layered Li2MnO3 (C2/m) by LDA -> largest local magnetic moment (spin contribution) 2.574 μ_B; vs observed: ordered moment = 2.345 μB (for Mn, 6 K, neutron powder diffraction)
Sr-Ca-Hg compound Sr2CaHg3 (P-3m1) by MACE-MPA-0 (machine-learned potential) -> transverse elastic wave velocity in the polycrystal 1.485 km/s, Debye temperature from elastic wave velocities 156.2 K
Si12C10SnGe (Amm2) by MACE-MPA-0 (machine-learned potential) -> V/N 12.1 Å³ per atom
Al6PAs2Sb3 (Pm), As_{Al}^{0} (site 4 of 6), pure-element reservoirs, 48-atom supercell by optB86b-vdW (remark: doubtful: it includes the strain energy of another functional's geometry) -> defect formation energy 1.71 eV
antimony sulphoiodide (Pnma), Sb_{I}^{0}, calculated in a cell of 24 atoms by PBE+D3(BJ) -> mean outward NN displacement Δr around the defect -0.086 Å, maximum displacement of a host atom from its unrelaxed position 0.209 Å
cadmium selenogallate (P-42m) by MACE-MPA-0 (machine-learned potential) -> E_f -0.62 eV atom⁻¹
Fe5Co4Ni (P4/mmm), (110) surface, 4.0 Å film by GGA-PBEsol -> density of electronic states g(E) within roughly 0.2 eV on either side of the Fermi level 0.762 states/eV per atom, spin polarization near the Fermi level -49.79 %, largest local magnetic moment (spin contribution) 2.828 μ_B
ordered Al0.75In0.25Sb (P-43m) by GGA-PBEsol -> E_f -0.10 eV atom⁻¹
ordered Sr0.5Ca0.5RuO3 (I-42m) by GGA-PBE -> magnetization M 0.34 μB per atom
ordered Hf0.2Zr0.4Ti0.4N (I4/mmm) by PET-MAD-S 1.6 (machine-learned potential) (remark: without LO-TO splitting) -> highest optical phonon frequency at Γ 592 1/cm
In2AsP (P-4m2) by GGA-PBE -> B0 54 GPa
Sr2CaF6 (strontium calcium fluoride) (P-3m1) by PW91 (remark: doubtful: it includes the strain energy of another functional's geometry) -> E_f -3.91 eV atom⁻¹
NaLiSn4As4 (P-1) by r²SCAN -> density of electronic states g(E) within roughly 0.4 eV on either side of the Fermi level 0.234 states/eV per atom
ordered In0.4Al0.6Sb(11-20) surface (R3m), 6.7-Å-thick slab by LDA -> ionization potential 4.97 eV
m-tantalum trisulphide, Se_{S} (site 6 of 9), substitution level 1/36 by PBE+D3(BJ) -> unit cell dimension a 9.441 Å, b-axis length 3.334 Å, cell parameter along the c axis 14.48 Å, ⟨dNN⟩ (dopant site, 4-fold coordination) 2.657 Å, relative change in volume per atom 0.594 %
B2 IrAl (Pm-3m), (110) surface, 4.2 Å film by GGA-PBE (remark: doubtful: it includes the strain energy of another functional's geometry) -> surface energy 2.12 J/m²
ordered Ge0.8Si0.2 (Imm2), v_{Si}^{0}, calculated in a cell of 30 atoms by r²SCAN -> calculated energy gap between occupied and unoccupied states 0.000 eV
ordered Ge1.5Si1.5N4 (C2), v_{Si}^{0} (site 1 of 2), calculated in a cell of 28 atoms by mBJ -> calculated energy gap between occupied and unoccupied states 1.840 eV
AsPTe3, Te_{P}^{0} in a sheet, pure-element reservoirs, 30-atom supercell by GGA-PBE (remark: doubtful) -> defect formation energy 0.50 eV
AlGaMgO4 (R3m), (11-20) surface, 6.3 Å film by MS2 (remark: doubtful: it includes the strain energy of another functional's geometry) -> surface energy 0.94 J/m²
ordered Cd0.25Zn0.75S0.875Se0.125 (P3m1), v_{Cd}^{0} (next to 3 S and 1 Se), calculated in a cell of 48 atoms by GGA-PBEsol (remark: doubtful: the moment doesn't fit the electron count, so bands are partly filled on this k-mesh) -> calculated max. energy gap near EF 1.272 eV, calculated energy gap between occupied and unoccupied states 0.000 eV
PbSnO2 (lead tin oxide) (P4/nmm), sheet, 2-layer by PBE0@PBE -> calculated band gap Eg 3.20 eV
Ti3HfCN3 (R3m), Bi_{Hf}, substitution level 1/4 by PET-OMat-S (machine-learned potential) -> ΔE_sub 7.94 eV
CsLuS2 (P63/mmc), neutral S vacancy, 32-atom cell by HSE06 (remark: doubtful) -> total spin magnetic moment of the cell 1.499 μ_B, largest local magnetic moment (spin contribution) 0.112 μ_B
ordered PtS0.5Te0.5, v_{S}^{0} in a sheet, pure-element reservoirs, 36-atom supercell by WC (remark: doubtful: it includes the strain energy of another functional's geometry) -> defect formation energy 2.00 eV
Hf5C2N3 (C2/m), B_{N} (site 1 of 2), substitution level 1/9 by GGA-PBE -> density of electronic states g(E) within roughly 0.4 eV on either side of the Fermi level 0.220 states/eV per atom
La-Au-Al compound LaAuAl3 (I4mm) by GGA-PBEsol -> unit cell dimension a 4.350 Å, cell parameter along the c axis 10.80 Å; vs observed: a = 4.366 Å (295 K)
In6Te3Se2S (Cm) by PET-OMat-S+D3(BJ) (machine-learned potential) -> E_f -0.38 eV atom⁻¹
Hf2ZrTa3N6 (hafnium zirconium tantalum nitride) (P3m1) by WC -> density of electronic states g(E) within roughly 0.4 eV on either side of the Fermi level 0.295 states/eV per atom
Ni-Cd-Hg-Pb compound Ni6CdHg2Pb3 (P-6m2) by GGA-PBEsol (remark: doubtful: it includes the strain energy of another functional's geometry) -> E_f 0.02 eV atom⁻¹
Ag-Co-Sn compound Ag3Co3Sn2 (R-3m) by GGA-PBE -> density of electronic states g(E) within roughly 0.4 eV on either side of the Fermi level 0.799 states/eV per atom, spin polarization near the Fermi level -54.35 %, largest local magnetic moment (spin contribution) 1.667 μ_B
boron monoarsenide, (110) film, ~14 Å thick, outermost As replaced by Sb by GGA-PBE -> calculated band gap Eg 0.00 eV